Task: estimate the r2SCAN+SOC result for Ti3SiCN3 in P4mm, #99.
Answer: electronic DOS in a window of about ±0.2 eV centered on the Fermi energy 0.286 states/eV per atom

Q: What does LDA give for Ti2RuAl in P4/mmm (on the lattice of Ti2RuCu)?
A: The electronic DOS in a window of about ±0.2 eV centered on the Fermi energy is 0.867 states/eV per atom and the ⟨vF⟩ is 2.619 10⁵ m/s.

Q: What does GGA-PBEsol give for face-centered cubic Zr?
A: The electronic DOS in a window of about ±0.2 eV centered on the Fermi energy is 1.431 states/eV per atom and the ⟨vF⟩ is 5.069 10⁵ m/s.

Task: estimate the RPBE result for Hf2TiZrN4 in I-4m2, #119.
Answer: electronic DOS in a window of about ±0.2 eV centered on the Fermi energy 0.369 states/eV per atom

Task: estimate the GGA-PBEsol result for WC-type NbN.
Answer: electronic DOS in a window of about ±0.2 eV centered on the Fermi energy 0.118 states/eV per atom, intraband plasma frequency ωp (isotropic average) 1.652 eV, ħω_p,ab 1.764 eV, (ρλ)_avg over directions 57.09 10⁻¹⁶ Ω m², resistivity–mean free path product in the basal plane 51.01 10⁻¹⁶ Ω m² and c-axis resistivity–mean free path product 74.94 10⁻¹⁶ Ω m²
When NbN (Fm-3m) is measured, the plasma energy is 8.89 eV (film, Drude-Lorentz fit to a published dielectric function) and the plasma energy is 10.6 eV (film, ellipsometry).

Task: estimate the GGA-PBEsol result for Ta2Si in I4/mcm, #140 ((110) biaxial strain, ε = +1%).
Answer: electronic DOS in a window of about ±0.2 eV centered on the Fermi energy 0.551 states/eV per atom, intraband plasma frequency ωp (isotropic average) 3.384 eV, (ρλ)_avg over directions 17.60 10⁻¹⁶ Ω m², E_strain 4.186 meV per atom and ⟨σ∥⟩ (tension positive) 4.093 GPa

Q: What does GGA-PBEsol give for HfMoCN in P3m1, #156?
A: The electronic DOS in a window of about ±0.2 eV centered on the Fermi energy is 0.357 states/eV per atom, the ⟨vF⟩ is 3.590 10⁵ m/s, the Hill shear modulus is 178.1 GPa, the isotropic Young's modulus in the Voigt–Reuss–Hill (VRH) scheme is 445.4 GPa, the elastic stiffness constant C11 is 523.2 GPa and the elastic stiffness constant C12 is 198.7 GPa.

Q: What does LDA give for CuAl in R-3m, #166?
A: The electronic DOS in a window of about ±0.2 eV centered on the Fermi energy is 0.303 states/eV per atom.

Task: estimate the r²SCAN result for LaRu2Si2 in I4/mmm.
Answer: electronic DOS in a window of about ±0.2 eV centered on the Fermi energy 0.390 states/eV per atom, intraband plasma frequency ωp (isotropic average) 4.173 eV, ħω_p,ab 3.369 eV, Drude ħω_p (c-axis component) 5.434 eV, (ρλ)_avg over directions 17.05 10⁻¹⁶ Ω m² and resistivity–mean free path product in the basal plane 25.41 10⁻¹⁶ Ω m²

Task: estimate the GGA-PBEsol result for Be in P6_3/mmc, #194.
Answer: electronic DOS in a window of about ±0.2 eV centered on the Fermi energy 0.069 states/eV per atom, Hill shear modulus 156.8 GPa, isotropic Young's modulus in the Voigt–Reuss–Hill (VRH) scheme 330.8 GPa, elastic stiffness constant C11 308.8 GPa, elastic stiffness constant C12 32.37 GPa and elastic stiffness constant C13 13.24 GPa
Experimentally, it has a shear modulus of 147 GPa (isotropic), a Young's modulus of 303 GPa (fiber), a C11 of 292.3 GPa (hcp, single crystal), a C12 of 26.7 GPa (hcp, single crystal, 298 K) and a C13 of 14 GPa (single crystal, 300 K).

Task: estimate the GGA-PBEsol result for B1 CdSe.
Answer: electronic DOS in a window of about ±0.2 eV centered on the Fermi energy 0.328 states/eV per atom, ⟨vF⟩ 4.079 10⁵ m/s and energy relative to wurtzite 92.68 meV per atom

Q: What does LDA give for ScPt2 in Fd-3m, #227?
A: The electronic DOS in a window of about ±0.2 eV centered on the Fermi energy is 0.811 states/eV per atom, the Hill shear modulus is 98.95 GPa, the isotropic Young's modulus in the Voigt–Reuss–Hill (VRH) scheme is 257.9 GPa, the elastic stiffness constant C11 is 313.3 GPa, the elastic stiffness constant C12 is 170.6 GPa and the elastic stiffness constant C44 is 123.2 GPa.

Task: estimate the GGA-PBEsol result for TiAgMoAl5 in P4/mmm, #123.
Answer: electronic DOS in a window of about ±0.2 eV centered on the Fermi energy 0.530 states/eV per atom, spin polarisation near the Fermi level 2.96 %, Hill shear modulus 77.07 GPa, isotropic Young's modulus in the Voigt–Reuss–Hill (VRH) scheme 192.7 GPa, elastic stiffness constant C11 207.8 GPa and elastic stiffness constant C12 92.31 GPa

Q: What does WC give for Nb3Ag in Pm-3m, #221?
A: The electronic DOS in a window of about ±0.2 eV centered on the Fermi energy is 1.286 states/eV per atom and the ⟨vF⟩ is 3.775 10⁵ m/s.

Q: What does GGA-PBEsol give for WPdSi in F-43m, #216?
A: The electronic DOS in a window of about ±0.2 eV centered on the Fermi energy is 1.669 states/eV per atom and the ⟨vF⟩ is 2.339 10⁵ m/s.

Q: What does GGA-PBEsol give for α-Sn in Fd-3m (+3% biaxial strain in the (001) plane)?
A: The electronic DOS in a window of about ±0.2 eV centered on the Fermi energy is 0.097 states/eV per atom, the Hill shear modulus is 20.84 GPa, the isotropic Young's modulus in the Voigt–Reuss–Hill (VRH) scheme is 52.59 GPa, the E_strain is 10.07 meV per atom, the ⟨σ∥⟩ (tension positive) is 1.659 GPa and the νH is 0.262.
In the lab, unstrained Sn (I41/amd) shows a shear modulus of 19 GPa (single crystal) and a Poisson's ratio of 0.34 (polycrystal, rolled). In the lab, unstrained Sn (β, I41/amd) shows a Young's modulus of 54 GPa.